Simulation summary

When Ga2Ge2Te5 [R3m] ((0001) biaxial strain, ε = -0.75%) is calculated with rev-vdW-DF2, the V/N is 27.1 Å³ per atom.
We ran PBE on BiO2Rb [C2/c] and found that its V/N is 22.9 Å³ per atom.
We ran GFN1-xTB (tight binding) on CN7Ti8 [Cmmm] ((001) biaxial strain, ε = +3%) and found that its V/N is 9.6 Å³ per atom.
We ran MACE-MPA-0 (machine-learned potential) on CrLi2Se2 [P-4m2] and found that its V/N is 22.0 Å³ per atom.
When AgAuNi2 [Pmm2] is calculated with MACE-MPA-0 (machine-learned potential), the V/N is 14.7 Å³ per atom.
We ran PBE on CuNiSe2 [P3m1] and found that its V/N is 19.9 Å³ per atom.
When ordered Ta0.6Nb0.4C [R-3m] is calculated with r²SCAN, the V/N is 11.3 Å³ per atom.
We ran PBEsol on BBe2F2KO3 [R-3c] (-1.2% uniaxial strain parallel to [0001]) and found that its V/N is 11.7 Å³ per atom. As measured, unstrained BBe2F2KO3 (R-3c) has a volume of 11.75 Å³/atom (291 K, diffraction).
We ran MEAM (force field) on Co6Pd [C2/m] and found that its V/N is 11.8 Å³ per atom.
When SnFCl [P4/nmm] is calculated with r²SCAN, the V/N is 19.7 Å³ per atom. Experiment gives SnFCl (Pnma) a volume of 22.59 Å³/atom (diffraction).
When SrHfO3 (strontium hafnate) [Amm2] (10 GPa) is calculated with PBEsol, the V/N is 13.2 Å³ per atom.
We ran MACE-MPA-0 (machine-learned potential) on karrooite (magnesium dititanate) and found that its V/N is 11.7 Å³ per atom. When it is measured, the volume is 11.37 Å³/atom (diffraction).
We ran PBE on Cu7InO4 [R-3m] (8 GPa) and found that its V/N is 12.7 Å³ per atom.
We ran PBE+D2 on CCdSeZr [P3m1] (+2% uniaxial strain parallel to [0001]) and found that its V/N is 22.4 Å³ per atom.
We ran PET-OMat-S (machine-learned potential) on Y3Sc3InN7 [R3m] (+3% uniaxial strain along [0001]) and found that its V/N is 13.3 Å³ per atom.
When cristobalite-type BAsO4 [I-4] (-3% biaxial strain in the (001) plane) is calculated with PET-OMat-S (machine-learned potential), the V/N is 11.6 Å³ per atom. As measured, unstrained BAsO4 (I-4) has a volume of 11.26 Å³/atom (diffraction).